Simulation summary

r²SCAN+rVV10 run on Mg8Al (I4/mmm), (301) surface finished: surface formation energy = 0.70 J/m2
HSE06 run on cubic Cs₂NaLaH₆ (#225) finished: calculated bandgap = 3.23 eV
evGW0 from r²SCAN run on alpha-GeSe (#62) finished: minimum direct band gap (evGW0) = 1.60 eV [experiment: smallest direct gap = 1.15 eV (single crystal, room-temperature absorption)]
r²SCAN+rVV10 run on rhombohedral CrTiN₂ (#166), (11-26) slab finished: surface formation energy = 2.57 J/m2
r²SCAN+rVV10 run on monoclinic CuNb₃O₈ (#12) finished: ρ_calc = 3.99 g cm⁻³, formation energy with respect to competing phases = 185 meV/atom, cohesive energy (E_coh) = 6.36 eV atom⁻¹
r2SCAN run on monoclinic Li₃V₆O₁₆ (#6), (10-1) slab (remark: on the second side of (10−1), next to Li and O) finished: r2SCAN dissociative adsorption energy of H₂ (adjacent fragments) = 1.31 eV
revTPSS run on monoclinic Na₅V₂N₅ (#12) finished: ρ_calc = 3.13 g cm⁻³
r2SCAN run on rhombohedral Sc₈C₃N (#166), N self-interstitial (Nᵢ) finished: Eb of one added N atom = 4.05 eV, volume occupied by a single inserted N atom = -5.0 Å³, change in the cell's net magnetic moment due to a single nitrogen interstitial = 0.00 Bohr magnetons
r2SCAN run on orthorhombic Mg₂CdTe₃ (#36) finished: net magnetic moment μ = 0.00 μB per atom
r2SCAN run on orthorhombic PrSn₂ (#65) finished: B0 = 55 GPa
r2SCAN run on MgZrMo3O12 (Pna21), (010) surface, on: anion finished: anion-site hydrogen adsorption energy ΔE_ads = 0.05 eV
r²SCAN+rVV10 run on tetragonal KCuTe₂ (#129) finished: net magnetic moment μ = 0.00 μB per atom
r2SCAN run on CuSn4S8 (F-43m) finished: B0 = 58 GPa
the study of a defect (r²SCAN+rVV10, against HSE06's band edges) run on monoclinic Sb₃AsTe₆ (#11), interstitial K atom (Kᵢ) finished: defect formation energy at mid-gap under the most favorable growth conditions = 0.94 eV, interstitial E_f at EF = Eg/2 (elemental chemical potential) = -1.20 eV
r²SCAN+rVV10 run on rhombohedral Sb₁₄Te₁₃Se₈ (#148) finished: ρ_calc = 6.15 g cm⁻³, formation energy with respect to competing phases = 6 meV/atom, cohesive energy (E_coh) = 2.86 eV atom⁻¹
G0W0 with spin-orbit coupling run on cubic ordered Mg₀.₇₅Zn₀.₂₅S (#215) finished: calculated bandgap = 4.93 eV